Simulation summary

At the r²SCAN level, TiNbAs (Pnma) shows a volume of 17 Å³ per atom. At the r²SCAN level, LuPdGa (P-62m) shows a volume of 18 Å³ per atom. Experiment gives HfSiO4 (I41/amd) a volume of 10.73 Å³/atom (diffraction). According to r²SCAN+U, hafnium orthosilicate (I41/amd) has a volume of 11 Å³ per atom. According to r²SCAN, half-Heusler yttrium palladium bismuthide has a volume of 25 Å³ per atom. According to r²SCAN, La3MnFeS7 (P63) has a volume of 23 Å³ per atom. Experimentally, BaMn2O3 (Immm) has a volume of 14.23 Å³/atom (diffraction). According to r²SCAN, BaMn2O3 (Immm) has a volume of 14 Å³ per atom. At the r²SCAN+U level, DyVO3 (Pnma) shows a volume of 11 Å³ per atom. According to r²SCAN, NbV3O8 (Cm) has a volume of 12 Å³ per atom. According to HSE06, Y2MnSe4 (Fd-3m) has a volume of 28 Å³ per atom. According to HSE06, Rb2AgVCl6 (I4/m) has a volume of 27 Å³ per atom. At the r²SCAN level, Mg3ZnO4 (Cm) shows a volume of 12 Å³ per atom. In experiments on CaV4O9 (P4/n), the volume is 12.42 Å³/atom (diffraction). According to r²SCAN+U, CaV4O9 (P4/n) has a volume of 12 Å³ per atom. At the r²SCAN level, Os5AlSi4 (P4/mmm) shows a volume of 13 Å³ per atom. At the r²SCAN level, Co5Si3 (P63/mcm) shows a volume of 11 Å³ per atom. According to r²SCAN+rVV10, AgSbTe (Pnma) has a volume of 33 Å³ per atom. At the r²SCAN level, Mn2Rh (Cmcm) shows a volume of 14 Å³ per atom. Experimentally, LuFeO3 (Pnma) has a volume of 10.94 Å³/atom (diffraction). At the r²SCAN level, hexagonal LuFeO3 (P63cm) shows a volume of 12 Å³ per atom. In the lab, BeSiN2 (Pna21) shows a volume of 8.36 Å³/atom (diffraction). At the r²SCAN level, chalcopyrite BeSiN2 (I-42d) shows a volume of 8 Å³ per atom. At the r²SCAN level, ZnInAlO4 (Cmcm) shows a volume of 12 Å³ per atom. According to r²SCAN, FeCd (P6/mmm) has a volume of 18 Å³ per atom. According to r²SCAN, La3Mn4Sn4 (Immm) has a volume of 25 Å³ per atom. In the lab, K2AgF4 (Cmce) shows a volume of 17.95 Å³/atom (200 K, diffraction). At the r²SCAN level, α-potassium tetrafluoroargentate(II) shows a volume of 18 Å³ per atom. As measured, LaTaO4 (P21/c) has a volume of 13.58 Å³/atom (diffraction). According to r²SCAN, monoclinic lanthanum tantalate has a volume of 14 Å³ per atom. At the r²SCAN+rVV10 level, AgCdGaTe3 (Cc) shows a volume of 32 Å³ per atom. According to r²SCAN+rVV10, Ti2Ni2In (P42/mnm) has a volume of 15 Å³ per atom. At the r²SCAN level, Li3SrPd (P21/m) shows a volume of 23 Å³ per atom. At the r²SCAN+rVV10 level, Sb2TeBr (R-3m) shows a volume of 34 Å³ per atom. At the HSEsol level, K2MgSiSe4 (I-42m) shows a volume of 26 Å³ per atom. According to HSE06, YbCrO3 (Pnma) has a volume of 11 Å³ per atom. At the r²SCAN level, inverse perovskite Sc3AlN shows a volume of 17 Å³ per atom. According to r²SCAN, Cs2PdBi2 (Cmcm) has a volume of 42 Å³ per atom. At the r²SCAN+rVV10 level, Fr2K4Co2O5 (P42/mnm) shows a volume of 21 Å³ per atom.